At the DFT (r2SCAN) level, palmierite-type Ba3Nb2O8 (#166) (uniaxial strain ∥ [1-100]: +1.5%) shows a lattice constant a of 6.121 Å, a unit-cell parameter c of 21.28 Å, a density ρ of 5.288 g/cc, a nearest-neighbor distance averaged over all atoms of 2.030 Å, a shortest Ba–neighbor distance in the first coordination shell of 2.564 Å and a largest Ba–ligand distance in the first coordination shell of 2.789 Å. Experimentally, unstrained Ba3Nb2O8 (R-3m) has a = 6.048, c = 21.289 Å (diffraction).
According to DFT (r2SCAN), Ga5PAs4 (R3m) (+0.5% biaxial strain in the (0001) plane) has a lattice constant a of 3.996 Å, a unit-cell parameter c of 48.58 Å, a density ρ of 5.036 g/cc, a nearest-neighbor distance averaged over all atoms of 2.429 Å, a shortest Ga–neighbor distance in the first coordination shell of 2.364 Å and a largest Ga–ligand distance in the first coordination shell of 2.455 Å.